| Formula | Symmetry | System | Theory | Volume [Å³/atom] | experiment |
|---|---|---|---|---|---|
| trigonal ZnMnBa₂O₂SeS | P3m1, trigonal | - | DFT-HSE06 | 22.8 | - |
| 21R-carborundum | R3m, rhombohedral | external pressure of 8 GPa | PET-MAD-S 1.6 (machine-learned potential) | 10.0 | SiC (P3m1) at ambient pressure: volume = 10.34 Å³/atom (diffraction) |